DFT results

Task: estimate the PBE result for Rb3K3Ag2O2 (space group P-4m2).
Answer: ΔH$_{f}$ -0.6 eV atom⁻¹

Q: What does PBEsol give for orthorhombic HfO$_{9}$Sr$_{3}$TiZr (space group Amm2)?
A: The m$_{h}$* (harmonic average over directions) is 1.295 mₑ.

Task: estimate the PBEsol result for Hf3Ti2Ge3 (space group P63/mcm).
Answer: ΔH$_{f}$ -0.8 eV atom⁻¹

Task: estimate the RPBE result for trigonal LuO$_{3}$Y (space group P-3m1) (remark: doubtful: it includes the strain energy of another functional's geometry).
Answer: ΔH$_{f}$ -3.4 eV atom⁻¹

Task: estimate the SevenNet-0 (machine-learned potential) result for hexagonal C$_{2}$W$_{3}$Zr (space group P6$_{3}$/mmc).
Answer: shear modulus (VRH average) 42.25 GPa, E$_{VRH}$ 118.7 GPa, elastic modulus C$_{11}$ 234.6 GPa, elastic modulus C$_{12}$ 164.8 GPa, elastic modulus C$_{13}$ 205.2 GPa and elastic modulus C$_{33}$ 325.1 GPa

Task: estimate the PBE result for tetragonal HfO$_{2}$ (space group P4$_{2}$/nmc) (+1.5% biaxial strain in the (110) plane).
Answer: unit-cell edge length a 3.605 Å, c lattice constant 5.311 Å, density ρ 10.13 g/cm³, average nearest-neighbor distance 2.062 Å, d$_{min}$(O–first shell) 2.062 Å and longest O bond length in the first coordination shell 2.062 Å
In the lab, unstrained HfO2 (tetragonal, P42/nmc) shows a density of 10 g/cm³.

Task: estimate the PBE result for trigonal Cd$_{2}$S$_{3}$Zn (space group P3m1) (on the lattice of Cd2ZnSe3).
Answer: average nearest-neighbor distance 2.569 Å and average nearest-neighbor distance at the 4-coordinate S site 2.621 Å

Task: estimate the PBEsol result for orthorhombic Ge$_{2}$PbSn$_{3}$ (space group Imm2).
Answer: ΔH$_{f}$ 0.1 eV atom⁻¹

Q: What does PBE give for wurtzite ZnTe (space group P63mc)?
A: The cell volume per atom is 30 Å^3/atom.
Experiment gives it a volume of 27.59 Å³/atom (diffraction).

Q: What does LDA give for monoclinic NiPtSi$_{4}$Ti$_{2}$ (space group Pm) (+0.5% biaxial strain in the (001) plane)?
A: The calculated energy gap is 0.0 eV.

Task: estimate the PBE+D3(BJ) result for 4H-S$_{2}$Sn.
Answer: density ρ 4.481 g/cm³, average nearest-neighbor distance 2.582 Å, unit-cell edge length a 3.667 Å, c lattice constant 11.64 Å and d$_{min}$(Sn–any atom) 2.581 Å
In the lab, it shows a = 3.649 Å (C27 polytype). In the lab, S2Sn (P-3m1) shows a density of 4.5 g/cm³ (288 to 298 K).

Task: estimate the PBEsol result for trigonal Cd$_{5}$MgS$_{5}$Se (space group P31m).
Answer: cell volume per atom 25 Å^3/atom

Q: What does PET-OMAD-S (machine-learned potential) give for La2WO6 (space group I-42m)?
A: The cell volume per atom is 17 Å^3/atom.
In experiments on La2WO6 (Pmn21), the volume is 15.04 Å³/atom (298 K, diffraction).

Task: estimate the PBE result for orthorhombic AlAs$_{2}$CuPb (space group Pmmm).
Answer: DOS near E$_{F}$ (about ±0.2 eV) 0.355 states/eV per atom

Task: estimate the MACE-MPA-0 (machine-learned potential) result for trigonal HfN$_{6}$Nb$_{5}$ (space group P-31m).
Answer: elastic modulus C$_{44}$ 135.1 GPa

Q: What does PBE give for diamond cubic Si (space group Fd-3m)?
A: The cell volume per atom is 20 Å^3/atom.
Experiment gives it a volume of 20.02 Å³/atom (300 K, diffraction).